NiMgO₂ (space group C2/m, no. 12), biaxially strained by +0.75% in the (001) plane; DFT (PBE) (remark: doubtful); volume 9 Å³/atom
Mo₂Se₃Te (space group Imm2, no. 44), under biaxial strain of +3% in the (010) plane, other dimensions fixed; rev-vdW-DF2; calculated band gap 0.4 eV; vs experiment: Mo2Se3Te (alloy, P63/mmc): optical gap = 1.42 eV (1 layer, photoluminescence peak)
Mg3Sb2As2P2 (space group Cmm2), +1% uniaxial strain along [010], other dimensions held; revTPSS; density of states within about 0.2 eV of the Fermi level 0.245 states/eV per atom
FeMnGe₄ (space group I422, no. 97), biaxially strained by +1% in the (100) plane; DFT (PBEsol); net moment 0.4 μB/atom
Zn₃CuO₄ (space group C2/m, no. 12); SevenNet-l3i5 (machine-learned potential); lowest optical phonon at the zone centre (negative if imaginary) 24.11 cm⁻¹
rhombohedral AlLaO₃ (space group R3̄c, no. 167), uniaxial strain ∥ [11̄00]: +2.4%; DFT-LDA; lowest optical phonon at the zone centre (negative if imaginary) 52.13 cm⁻¹; mean electronic relative permittivity 4.731; long-wavelength refractive index (mean over directions) 2.175; vs experiment: unstrained AlLaO3 (R-3c): refractive index = 2 (single crystal, at 611 nm); unstrained AlLaO3 (perovskite, R-3c): electronic permittivity = 4.51 (single crystal, FTIR reflectivity with factorized TO-LO fit)
Al₂GaPAs₂ (space group P3m1, no. 156); optB88-vdW; volume 23 Å³/atom
CoKO₂ (space group Cmme, no. 67), biaxially strained by +2% in the (110) plane; DFT (PBEsol); longest distance from Co to its first shell of neighbours 1.742 Å; strain normal to the (110) plane -0.850 %
PbFI, 2D sheet, +1.5% in-plane biaxial strain; SevenNet-l3i5 (machine-learned potential) (remark: without LO-TO splitting); top optical phonon 249 cm-1
paraelectric NbLiO₃; DFT (PBE); hole mass (harmonic mean over directions) 1.883 m_e
NbTaAgLiO₆ (space group R3, no. 146); DFT (PBEsol); density 7.030 g/cm³; mean distance to the nearest neighbour 1.979 Å; lattice constant a 5.348 Å; lattice constant c 13.86 Å; mean distance from the Ag site to its 6 nearest neighbours 2.514 Å
SnPtS4 (space group P-3m1); PET-OMAD-S+D3(BJ) (machine-learned potential) (remark: doubtful: it relaxed to a cell whose proportions differ from the given one's by over 8%); bulk modulus 61 GPa